Computed values

compound & symmetry & case & functional & remark & result & observed \\
\hline
ScAlPAs & Pmn2$_1$ & (100)-oriented surface, 8.2 Å thick layer & HSEsol & doubtful: the cells may differ in a second way, such as a distortion that only some of them made, so their differences needn't come from the stated change & VBM depth below vacuum 5.0 eV & - \\
Pb2SnSe3 & P-3m1 & (11-20) surface, 8.6 Å film & DFT-HSE06 & - & calculated E$_g$ 1.3 eV & Pb2SnSe3 (alloy, Fm-3m): band gap = 0.1 eV (film, doped, 2 K, infrared Landau-level magneto-spectroscopy) \\
Bi$_2$Br$_3$Cl$_3$ & - & ultrathin sheet & optB88-vdW & doubtful & electron affinity (EA) 4.6 eV & - \\
intermetallic TiTaAl$_4$ & Amm2 & neutral H in an interstitial position ($\mathrm{H_{i}}$), vs. pure elements, 36 atoms/cell & optB88-vdW & doubtful: it includes the strain energy of another functional's geometry & defect formation enthalpy ΔH$_f$ 0.5 eV & - \\